Crystal	Space group	System	Functional	Remark	Result	measured
tetragonal KCuWS₄	I4̄	-	HSEsol	-	net moment 0.00 μB/atom	-
Li3MgZn2As3	Imm2	-	r²SCANh	-	calculated least direct gap 1.98 eV; density 4.12 g/cm³; energy above competing phases 13 meV/atom	-
orthorhombic Co₂P	Amm2	-	r²SCAN+rVV10	-	energy of formation -0.41 eV/atom	Co2P (Pnma): formation enthalpy -45 kcal/mol (298 K)
rhombohedral As₂Te₃	R3c	-	rev-vdW-DF2	-	density 5.38 g/cm³	As2Te3 (monoclinic, C2/m): density 6.25 g/cm³
orthorhombic Cs₂MnO₄	Pnma	-	r²SCAN+U	-	energy of formation -1.71 eV/atom	-
PaRhZn	P63/mmc	-	r2SCAN	-	volume 18.3 Å³/atom	-
monoclinic FeWCl₆	Cc	-	r²SCAN+U+rVV10	-	largest atomic moment 4.02 μB; magnetisation 0.12 T; lead of parallel spins over the best other order -72.5 meV per magnetic atom	-
hexagonal Y₂FeIr₃	P6₃/mmc	-	r2SCAN	-	largest atomic moment 3.10 μB; magnetisation 0.00 T; size of the spin polarisation at Fermi level 0.0 %; lead of parallel spins over the best other order -56.2 meV per magnetic atom	-
CaYbO2	R-3m	-	r2SCAN	-	density 7.41 g/cm³; energy above competing phases 11 meV/atom; cohesive energy 5.63 eV/atom	-
monoclinic Ba(OH)₂	P2₁	-	r²SCAN+rVV10	-	energy of formation -1.97 eV/atom	Ba(OH)2 (phase not stated): formation enthalpy -946.4 kJ/mol (298 K)
CaRhAs	P213	-	r2SCAN	-	density 5.62 g/cm³; cohesive energy 4.42 eV/atom; states at Fermi level 0.23 per eV per atom	-
CaAlF5	Pnma	compare: mixture	LDA against the same mixture	-	energy in LDA above the mixture of its competing phases 17 meV per atom	-
tetragonal ScFe₂Si₂	I4/mmm	-	PBE	-	energy of formation -0.62 eV/atom	-
rhombohedral Lu₂Y₂Pu	R3̄m	-	PBE	-	volume 30.1 Å³/atom	-
tetragonal LiRaSeF	P4/nmm	-	HSE06	-	calculated band gap 4.12 eV	-
tetragonal CsZn₄TlSb₄	I4	-	r2SCAN	-	calculated band gap 0.00 eV	-
Na2BeF4	P-3m1	-	PBE	-	density 2.48 g/cm³; energy above competing phases 54 meV/atom; cohesive energy 4.46 eV/atom	Na2BeF4 (Pnma): density 2.47 g/cm³
GdW3C4	R3m	-	r2SCAN	the magnetic order is undecided	net moment 0.90 μB/atom	-
monoclinic MnV₂O₆	C2/m	-	PBE	-	density 3.42 g/cm³; energy above competing phases 23 meV/atom; cohesive energy 5.90 eV/atom	-
monoclinic Ti₄C₂N	P2/c	-	r2SCAN	-	energy of formation -1.26 eV/atom	-
orthorhombic YNi₄PdP₃	Cmcm	-	r2SCAN	-	density 7.04 g/cm³; cohesive energy 4.85 eV/atom; states at Fermi level 0.62 per eV per atom	-
tetragonal KLi₂MnS₄	I4̄2m	-	PBE	-	net moment 0.00 μB/atom	-
KSrFe2O6	Fm-3m	-	r2SCAN	-	largest atomic moment 2.97 μB; magnetisation 0.82 T; size of the spin polarisation at Fermi level 45 %; lead of parallel spins over the best other order 81.1 meV per magnetic atom	-
orthorhombic UOsAl	Cmcm	-	r2SCAN	-	net moment 0.57 μB/atom	-
BaSbO3	R-3	-	DD-r²SCANH with spin-orbit coupling	-	calculated band gap 1.92 eV	BaSbO3 (breathing-distorted cubic perovskite, Fm-3m): smallest direct gap 2.54 eV (powder, 300 K, diffuse reflectance spectroscopy)
monoclinic NaB₂F₇	P2₁/m	-	PBE	-	density 1.80 g/cm³; energy above competing phases -5 meV/atom; cohesive energy 5.07 eV/atom	-
rhombohedral AlSCl	R3m	-	r²SCAN+rVV10	-	volume 20.4 Å³/atom	-
CaNiSi3	Cmmm	-	r2SCAN	-	volume 16.7 Å³/atom	-
perovskite-type RbTaO₃	-	-	r2SCAN	-	volume 13.1 Å³/atom	RbTaO3 (C2/m): volume 16.53 Å³/atom (diffraction)
hexagonal LiPdAs	P6₃/mmc	-	PBE	-	density 6.71 g/cm³; energy above competing phases -7 meV/atom; cohesive energy 3.31 eV/atom; states at Fermi level 0.38 per eV per atom	-
orthorhombic TlMn₄AsS₃	Amm2	-	r2SCAN	-	volume 25.0 Å³/atom	-
tetragonal Fe₂RhPt	I4/mmm	-	r2SCAN	-	density 12.45 g/cm³; energy above competing phases 54 meV/atom; cohesive energy 5.35 eV/atom; states at Fermi level 0.75 per eV per atom	-